First-principles data

compound & space group & case & method & volume [Å³ per atom] & measured \\
\hline
V$_{3}$RuN & Pm-3m & - & PET-OMAD-S (machine-learned potential) & 12 & - \\
cubic BaMoO$_{3}$ & - & biaxial ε$_{∥}$ = +1.2%, (001) plane & PBEsol & 13 & - \\
Mn2Rh2BiSb & P-4m2 & - & r2SCAN+rVV10 & 19 & - \\
Pt$_{8}$NiPd & P4/m & biaxial ε$_{∥}$ = +1.6%, (001) plane & PBEsol & 15 & - \\
Ga6P5As & P-4m2 & - & PET-OMAD-S (machine-learned potential) & 21 & - \\
AlB2-type ScZn$_{2}$ & - & - & HSE06 & 18 & - \\
Pt$_{3}$S$_{2}$O$_{2}$Te$_{2}$ & Cm & - & PBEsol & 17 & - \\
CsPSO$_{2}$ & Immm & - & LDA & 22 & CsPSO2 (P21/c): volume = 23.69 Å³/atom (diffraction) \\
InGaSSe & R3m & biaxial ε$_{∥}$ = -2%, (0001) plane & vdW-DF3-opt1 & 24 & - \\
MgLa3Y2 & P4/mmm & - & PBEsol & 32 & - \\
aluminum monotelluride (AlTe) & Fm-3m & - & PET-MAD-S 1.6 (machine-learned potential) & 25 & - \\
Hg2Zn3S2Te3 & R3m & - & r²SCAN & 27 & - \\
C$_{3}$ClN & P2$_{1}$/m & - & rVV10 & 17 & - \\
Pb2AlNbO6 & Pmm2 & - & HSE06 & 12 & - \\
CoSi$_{2}$Al$_{6}$ & P-62m & - & PBEsol & 15 & - \\
MgLaNO & P4/mmm & - & MACE-MPA-0 (machine-learned potential) & 15 & - \\